First-principles data

Within DFT-PBEsol, Pd2Au2Al (I4/mmm) is found to have a volume of 15.3 A^3/atom.
ZnCN2 (R-3m) (-0.8% biaxial strain in the (11-20) plane) was studied in mBEEF, where its volume equals 10.9 A^3/atom. As measured, unstrained ZnCN2 (I-42d) has a volume of 13.16 Å³/atom (293 K, diffraction).
La2InGa3Al4 (Amm2) was studied in rMS-RPBEl, where its volume equals 21.5 A^3/atom.
Within PET-OMat-S (machine-learned potential), Hf2Si (P6_3/mmc) is found to have a volume of 18.5 A^3/atom.
Ag2CuSiSSe3 (Cm) was studied in DFT-PBEsol, where its volume equals 21.8 A^3/atom.
GaAl5P3Bi3 (Pmm2) was studied in DFT-r2SCAN, where its volume equals 25.5 A^3/atom.
TiPt2S2Se4 (P3m1) was studied in r2SCAN+D3(BJ), where its volume equals 20.7 A^3/atom.
ScInN2 (Pmmn) was studied in DFT-PBEsol, where its volume equals 11.8 A^3/atom.
TaWAl2 (Pm) was studied in DFT-HSE06, where its volume equals 15.8 A^3/atom.
LuRu2P2 (I4/mmm) was studied in DFT-HSE06, where its volume equals 15.0 A^3/atom.
Within DFT (LDA), Cs2AgAuTe2 (P-6m2) (+0.5% uniaxial strain along [0001]) is found to have a volume of 34.4 A^3/atom.
MgZn3STe3 (R3m) was studied in DFT-r2SCAN, where its volume equals 27.2 A^3/atom.
Within r2SCAN0, In2Ga3As2Sb3 (R3m) (-0.5% biaxial strain in the (10-10) plane) is found to have a volume of 28.0 A^3/atom.
GaAlNAs (P-4m2) was studied in DFT-HSE06, where its volume equals 16.0 A^3/atom.
Within PET-OMat-S (machine-learned potential), Na2Pt3Se4 (Fmmm) (remark: doubtful: it relaxed to a cell whose proportions differ from the given one's by over 8%) is found to have a volume of 23.6 A^3/atom.
ScSeF (C2/m) was studied in r2SCAN+D3(BJ), where its volume equals 17.7 A^3/atom.
TiMoCN (P4mm) was studied in HSEsol+SOC, where its volume equals 9.6 A^3/atom.
Within DFT-r2SCAN, In2Ga2AsSb3 (Pmm2) (-2% biaxial strain in the (100) plane) is found to have a volume of 29.6 A^3/atom.
Within optPBE-vdW, TaRhPtPd (I-4m2) is found to have a volume of 15.6 A^3/atom.
Within HSEsol, Zr2Nb2CN3 (P4mm) is found to have a volume of 11.2 A^3/atom.
ZrNb3C4 (Pm-3m) was studied in DFT (LDA), where its volume equals 11.2 A^3/atom.
Within MACE-MPA-0 (machine-learned potential), RhPdZnAl (P4mm) (at 12 GPa) is found to have a volume of 13.1 A^3/atom.
Within DFT-PBEsol, Ta2Co (I4/mcm) is found to have a volume of 15.1 A^3/atom. As measured, Ta2Co (I4/mcm) has a volume of 15.49 Å³/atom (diffraction).
Within WC, CuAl (Cmme) is found to have a volume of 13.1 A^3/atom. Experimentally, CuAl (C2/m) has a volume of 14.03 Å³/atom (diffraction).